Simulation summary

DFT (PBE) gives elpasolite AgCs<sub>2</sub>SbCl<sub>6</sub> a volume per atom of 31.9 Å^3/atom. In the lab, it shows a volume of 30.32 Å³/atom (213 K, diffraction). MACE-MPA-0 (machine-learned potential) predicts that Sc<sub>2</sub>CdS<sub>4</sub> (Ama2) has a volume per atom of 23.0 Å^3/atom. rev-vdW-DF2 predicts that PbCr2GeO6 (P4mm) has a volume per atom of 12.5 Å^3/atom. DFT (PBEsol) gives Cs<sub>6</sub>OBr<sub>4</sub> (R-3c) ((10-10) in-plane biaxial strain of -1.5%) a volume per atom of 40.9 Å^3/atom. DFT-LDA gives FeRuTe4 (P2/m) a volume per atom of 21.0 Å^3/atom. PET-OMAD-S (machine-learned potential) gives AlCuAg (P3m1) (ε_[0001] = +2.4%, uniaxial) a volume per atom of 14.8 Å^3/atom. PBE+D3(BJ) gives Zr<sub>2</sub>Hf<sub>3</sub>S<sub>10</sub> (P-3m1) a volume per atom of 21.7 Å^3/atom. PET-OMat-S (machine-learned potential) predicts that Sn<sub>2</sub>CuAgNi<sub>4</sub> (P4/mmm) (ε_[100] = +0.5%, uniaxial) has a volume per atom of 14.0 Å^3/atom. SevenNet-l3i5 (machine-learned potential) gives Ni<sub>6</sub>PtFe (P4/mmm) ((110) in-plane biaxial strain of +1%) a volume per atom of 11.6 Å^3/atom. DFT (PBE) gives B1 ZrN ((001) in-plane biaxial strain of +1.5%) a volume per atom of 12.4 Å^3/atom. In experiments on unstrained ZrN (Fm-3m), the volume is 11.99 Å³/atom (diffraction). DFT (PBE) predicts that zinc-blende GaN (F-43m) has a volume per atom of 11.8 Å^3/atom. Measurements on GaN (P63mc) find a volume of 11.52 Å³/atom (diffraction). PBE+D3(BJ) gives ReTiS<sub>2</sub>Se<sub>2</sub> (P-6m2) a volume per atom of 19.2 Å^3/atom. MACE-MPA-0 (machine-learned potential) predicts that Ga<sub>2</sub>Ca<sub>5</sub>As<sub>6</sub> (Pbam) (pressure: 1 GPa) has a volume per atom of 24.0 Å^3/atom. Experimentally, Ga2Ca5As6 (Pbam) at ambient pressure has a volume of 23.90 Å³/atom (diffraction). DFT (PBE) predicts that HgCdSeTe (P3m1) ((0001) in-plane biaxial strain of -3%) has a volume per atom of 32.3 Å^3/atom. DFT (PBEsol) gives TiIrCoRuSi<sub>8</sub> (Pmm2) a volume per atom of 14.3 Å^3/atom. PET-MAD-S 1.6+D3(BJ) (machine-learned potential) predicts that Mg2ZnO3 (C2/m) (-2% biaxial strain in the (001) plane) has a volume per atom of 9.1 Å^3/atom.